Simulation summary

| Crystal | Space group | System | Functional | Remark | Maximum zone-center phonon frequency (no LO-TO splitting) [cm⁻¹] | expt. |
|---|---|---|---|---|---|---|
| trigonal SrLaAg2As2 | P-3m1 | at the lattice parameters of SrLaAg2Sb2 | HSE06 | without LO-TO splitting | 132 | - |
| orthorhombic Sr2CdO3 | Imm2 | (001)-plane biaxial strain: +2.4% | HSE06 | without LO-TO splitting | 463 | - |
| cubic Cs2AgPBr6 | Fm-3m | - | SevenNet-l3i5 (machine-learned potential) | without LO-TO splitting | 244 | - |
| 3R-silver indium oxide | - | +2% [11-20] uniaxial strain | r²SCAN | without LO-TO splitting | 606 | unstrained AgInO2 (3-layer polytype, R-3m): highest zone-centre phonon = 614 cm⁻¹ (powder, Raman) |
| tetragonal BaLa3Pd | I4mm | - | PET-OMat-S (machine-learned potential) | without LO-TO splitting | 127 | - |
| hexagonal PtAuAg2 | P-6m2 | - | GGA-PBEsol | without LO-TO splitting | 183 | - |
| tetragonal CaLuS2 | P4/mmm | - | PET-OMAD-S (machine-learned potential) | without LO-TO splitting | 305 | - |
| MgAg2Te2 | P-3m1 | - | GGA-PBEsol | without LO-TO splitting | 198 | - |
| In2O3 | C2/m | - | r²SCAN | without LO-TO splitting | 644 | In2O3 (cubic bixbyite, Ia-3): highest zone-centre phonon = 636.2 cm⁻¹ (single crystal, 10 K, Raman spectroscopy) |
| monoclinic H4SnP2F2 | C2/m | (001)-plane biaxial strain: -3% | rVV10 | without LO-TO splitting | 2403 | - |
| monoclinic Sr2ZnAl6 | C2/m | - | PET-MAD-S 1.6 (machine-learned potential) | without LO-TO splitting | 335 | - |
| orthorhombic Mg4MnSe2Te3 | Imm2 | - | r²SCAN | not the ground state; without LO-TO splitting | 303 | - |
| tetragonal AgIn2Au | I4mm | - | PET-OMAD-S (machine-learned potential) | without LO-TO splitting | 171 | - |
| tetragonal AgNi2VS4 | P-42m | under uniaxial strain of +2.4% in the [110] direction, other dimensions fixed | GGA-PBEsol | without LO-TO splitting | 445 | - |
| cubic BaSrPdAg | F-43m | - | WC | without LO-TO splitting | 120 | - |
| monoclinic C2HgN2S2 | C2/m | under an applied pressure of 2 GPa | optPBE-vdW | without LO-TO splitting | 2102 | C2HgN2S2 (C2/m) at ambient pressure: highest zone-centre phonon = 2112 cm⁻¹ (Raman spectroscopy) |
| chalcopyrite copper aluminum disulfide | - | (110)-plane biaxial strain: -3% | HSE06 | without LO-TO splitting | 465 | unstrained CuAlS2 (I-42d): highest zone-centre phonon = 446 cm⁻¹ (single crystal, 300 K, Raman scattering) |
| AcRhH6 | R-3m | -1% biaxial strain in the (0001) plane | r²SCAN | without LO-TO splitting | 2005 | - |
| rhombohedral HgGeF6 | R-3 | - | HSE06 | without LO-TO splitting | 644 | - |
| cubic Cr3Al | Pm-3n | at the lattice parameters of Cr3Si | r²SCAN | without LO-TO splitting | 463 | - |
| SiSn | P-6m2 | at 1 GPa | PET-OMAD-S (machine-learned potential) | without LO-TO splitting | 433 | - |
| Sr2CdI6 | P-31m | - | MACE-MPA-0+D3(BJ) (machine-learned potential) | without LO-TO splitting | 127 | - |
| tetragonal Tl2HgSiSe4 | I-42m | (100)-plane biaxial strain: -1.5% | PET-OMat-S (machine-learned potential) | without LO-TO splitting | 382 | - |
| orthorhombic arsenic pentasulfide | Fdd2 | - | PET-MAD-S 1.6 (machine-learned potential) | without LO-TO splitting | 487 | - |